Simulation summary

Compound  Symmetry  Case  Method  Remark  Average volume per atom [Å^3/atom]  lab value
Ni3AgCuGa3  Pmm2  -  TM  doubtful: the cell isn't fully relaxed  13  -
W2Ru7Co  P3m1  -  SevenNet-0 (machine-learned potential)  -  14  -
SrAl2S4  I422, No. 97  -  r²SCAN  -  24  -
BaMgPH  P4/nmm  -  SevenNet-0 (machine-learned potential)  -  24  -
VRh  P4/mmm, No. 123  uniaxial [100] strain of -1%  HISS  -  13  unstrained VRh (P4/mmm): volume 13.58 Å³/atom (diffraction)
HfScIr2  P42/mmc, No. 131  uniaxial [100] strain of +1.2%  CHGNet 0.3.0 (machine-learned potential)  -  17  -
SrCaTeO5  P1, No. 1  -  GGA-PBEsol  -  16  -
WAl5  R32, No. 155  biaxially strained by -1% in the (10-10) plane  PET-OMAD-S (machine-learned potential)  -  15  -
AuCu2GeTe4  I-42m, No. 121  -  PET-MAD-S 1.6 (machine-learned potential)  -  27  -
NiSi  Pmmn, No. 59  -  r²SCAN  -  11  NiSi (Pnma): volume 12.09 Å³/atom (diffraction)
C3H5AuClN  P21/m, No. 11  at 1 GPa  rVV10  -  11  -
TaPt2S2Se4  P3m1, No. 156  uniaxial [11-20] strain of -1%  rev-vdW-DF2  -  21  -
TaW4  I4/m, No. 87  -  GGA-PBEsol  -  16  -
Ba3Ag3Cd2GaGe6  F222, No. 22  -  PET-OMat-S (machine-learned potential)  -  24  -
YAgCuPb  F-43m, No. 216  -  GGA-PBEsol  -  20  -
Gd2Fe2O3Se2  I4/mmm, No. 139  -  MACE-MPA-0 (machine-learned potential)  -  17  -
Pd2CoNiGe2  P-4m2, No. 115  -  SG4  -  13  -
LiLuNiSi  F-43m, No. 216  -  r²SCAN  -  14  -
Ag2HgSnSTe3  Cm  +1.6% biaxial strain in the (010) plane  GGA-PBEsol  -  31  -
LiBiO3  R3c, No. 161  -  r2SCAN-L  -  12  -
Hf3CoNi2Si3  P3m1  +4.5% uniaxial strain along [0001]  GGA-PBEsol  -  16  -
Hf2ZrN  Cmmm  -  optB88-vdW  -  18  -
FrAg2CuSe2  C2/m, No. 12  -  GAM  -  37  -
Sn2Si6C7Ge  R3m, No. 160  -  PET-OMAD-S (machine-learned potential)  -  13  -